Simulation summary

Within DFT-r2SCAN, Cu8Ga7RhO16 [P1] is found to have a calculated bandgap of 0.19 eV. lithium hafnate [C2/c] was studied in DFT-HSE06, where its calculated bandgap equals 6.02 eV. Na6In5SnSb6 [P31m] was studied in DFT-r2SCAN, where its calculated bandgap equals 0.00 eV. Within DFT-r2SCAN, Ti2Sn [P-62m] is found to have a calculated bandgap of 0.00 eV. Rh7VSe36Cl24 [P1] was studied in DFT-HSE06, where its calculated bandgap equals 2.40 eV. magnesium pyrosulfate [P-1] was studied in DFT-HSE06, where its calculated bandgap equals 7.92 eV. Within HSE06+D3, CdI2-type SiS2 [P-3m1] is found to have a calculated bandgap of 2.23 eV. Experimentally, CuSbS2 (Pnma) has a band gap of 1.5 eV. chalcostibite copper antimony disulfide was studied in DFT-HSE06, where its calculated bandgap equals 1.61 eV. Ba8Sb4H2O [I4/mmm] was studied in DFT-HSE06, where its calculated bandgap equals 1.14 eV. As measured, CdSe (F-43m) has a band gap of 1.7 eV (sphalerite, 300 K, direct). zinc-blende CdSe [F-43m] was studied in an optimally tuned hybrid with spin-orbit coupling, where its calculated bandgap equals 1.81 eV. Within DFT-HSE06, MoTe2O7 [P21/c] is found to have a calculated bandgap of 4.18 eV. Within DFT-HSE06, LaBi3Te6 [R3m] is found to have a calculated bandgap of 1.14 eV. Na2Sn(SO4)2 [R-3m] was studied in DFT-HSE06, where its calculated bandgap equals 5.18 eV. Within HSEsol, ordered RbK0.125Na1.875SbSe4 [I-4] is found to have a calculated bandgap of 2.57 eV. InGa7Se20 [Cm] was studied in rev-vdW-DF2, where its calculated bandgap equals 0.92 eV. Rb2PdF5 [P4/mmm] was studied in DFT-HSE06, where its calculated bandgap equals 2.95 eV. Experiment gives Ga2AlN3 (alloy, P63mc) a band gap of 4.09 eV (film, photoluminescence peak). Within TASK, Ga2AlN3 [Cmc21] is found to have a calculated bandgap of 3.93 eV. Pr7AlNb8O32 [C2] was studied in DFT-r2SCAN (remark: 4f levels left out), where its calculated bandgap equals 4.13 eV. lithium cyanide [Pnma] was studied in DFT-HSE06, where its calculated bandgap equals 7.27 eV. Within DFT-HSE06, CaReN3 [C2/c] is found to have a calculated bandgap of 2.84 eV. B16PoSe15 [Cm] was studied in DD-RSH-CAM with spin-orbit coupling, where its calculated bandgap equals 2.83 eV. CdSbO2F [P21/c] was studied in DFT-HSE06, where its calculated bandgap equals 3.95 eV. Within DFT-HSE06, Ba16Hf3Ti12SiO48 [I4mm] is found to have a calculated bandgap of 3.41 eV. Cu16ScIn7Al8Se16S16 [P1] was studied in r2SCANh, where its calculated bandgap equals 1.77 eV. Within r2SCAN+rVV10, SrNiTeO6 [P312] is found to have a calculated bandgap of 1.71 eV. Within r2SCAN+rVV10, BiAl(BO3)2 [C2] is found to have a calculated bandgap of 4.64 eV. Within DFT-HSE06, Sr7CdMn4Sb4O24 [P1] is found to have a calculated bandgap of 2.29 eV. Within an optimally tuned hybrid with spin-orbit coupling, Sr2Zn2As3 [C2/m] is found to have a calculated bandgap of 0.69 eV. Experiment gives LaBiOS2 (P4/nmm) a band gap of 1.0 eV (tetragonal layered, CeOBiS2 type, powder, diffuse reflectance). LaBiOS2 [P4/nmm] was studied in DFT-HSE06, where its calculated bandgap equals 1.25 eV. In experiments on AlPO4 (phase not stated), the optical gap is 8.1 eV. Within r2SCAN+U, aluminum phosphate [Pnma] is found to have a calculated bandgap of 6.79 eV. Y4Zn3In [Im-3m] was studied in DFT-r2SCAN, where its calculated bandgap equals 0.00 eV. β-germanium nitride was studied in DFT-HSE06, where its calculated bandgap equals 3.62 eV.